Calculated properties

crystal, space group, system, observed, theory, result
NaLu2NbO6, R3, -, -, HSE, computed lowest direct bandgap 5.554 eV; Hill shear modulus 59.43 GPa; Young's modulus (Voigt–Reuss–Hill average) 150.9 GPa; elastic stiffness constant C11 224.7 GPa; elastic stiffness constant C12 101.8 GPa; elastic stiffness constant C13 51.05 GPa
BiSAt, No. 11, "uniaxial ε_[100] = +4.5%, ε_⊥ = 0", -, PBE0, computed lowest direct bandgap 2.816 eV
BaRuCdH6, Cm, -, -, GGA-PBEsol, computed lowest direct bandgap 1.258 eV
BeZn₃Te₄, No. 215, -, -, HSE, computed lowest direct bandgap 2.729 eV
MgZn₃O₄, No. 121, "ε_[100] = +1%, uniaxial", "Mg0.25Zn0.75O (alloy, wurtzite, P63mc): band gap = 3.8 eV (film, 300 K, optical absorption)", HSE, computed lowest direct bandgap 3.036 eV
CsCuC₂, No. 123, lattice parameters set to RbCuC₂ values, -, HISS+SOC, computed lowest direct bandgap 2.941 eV
LiBeN, P63/mmc, -, -, r²SCAN, computed lowest direct bandgap 4.671 eV
LuAuO₂, No. 194, -, -, GGA-PBEsol, computed lowest direct bandgap 2.470 eV
B20 RuSi, -, -, band gap = 0.31 eV (activated resistivity), TPSSh, computed lowest direct bandgap 0.766 eV
CsRbNa₂Ti₂O₆, No. 38, "ε_[100] = +2.4%, uniaxial", -, HSE, computed lowest direct bandgap 5.334 eV
Al₂Se₅, No. 87, -, -, r²SCAN, computed lowest direct bandgap 2.111 eV
SbTaO₄, No. 88, -, "SbTaO4 (Pna21): band gap = 3.7 eV (powder, diffuse reflectance)", HLE16, computed lowest direct bandgap 2.900 eV